Simulation summary

Hf2 Rh1 Zr1 (#123), uniaxial strain ∥ [110]: +1.6% by optB88-vdW -> cell volume per atom 19.9 Å3/atom
Mg1 Pb3 Se1 Te3 (#38) by r2SCAN+SOC -> cell volume per atom 32.3 Å3/atom
Cr3 Rb3 S5 Te1 (#8) by PET-OMat-S (machine-learned potential) -> cell volume per atom 23.5 Å3/atom
famatinite-type In3GaAs4 by PET-OMat-S (machine-learned potential) -> cell volume per atom 28.1 Å3/atom
F4 Si1 (#217), at a pressure of 4 GPa by rVV10 -> cell volume per atom 12.6 Å3/atom; vs lab value: F4 Si1 (I-43m) at ambient pressure: volume = 15.83 Å³/atom (diffraction)
Mo1 W1 (#65) by AM05 -> cell volume per atom 15.5 Å3/atom
Al1 As4 In3 (#25) by HISS -> cell volume per atom 26.4 Å3/atom
chalcopyrite CdSnP2 by HISS -> cell volume per atom 25.0 Å3/atom
Ag1 H1 Se1 (#39) by r2SCAN+D3(BJ) -> cell volume per atom 20.0 Å3/atom
Ce2Fe3CoP4 (C222) by r2SCAN meta-GGA -> cell volume per atom 14.8 Å3/atom
Al3 Ga2 In1 Sb6 (#156) by optB88-vdW -> cell volume per atom 31.4 Å3/atom
Al3 In1 Mg2 O8 (#8) by r2SCAN meta-GGA -> cell volume per atom 9.3 Å3/atom
Sc4InYN6 (C2/m) by DFT (PBEsol) -> cell volume per atom 11.9 Å3/atom
Au1 Ga1 Mg1 (#216) by MS2 -> cell volume per atom 19.7 Å3/atom; vs lab value: Au1 Ga1 Mg1 (P-62m): volume = 17.62 Å³/atom (296 K, diffraction)
Bi1 Rb1 Sr1 (#129) by WC -> cell volume per atom 46.6 Å3/atom
Au1 Br2 Cs1 (#12) by optB88-vdW -> cell volume per atom 56.1 Å3/atom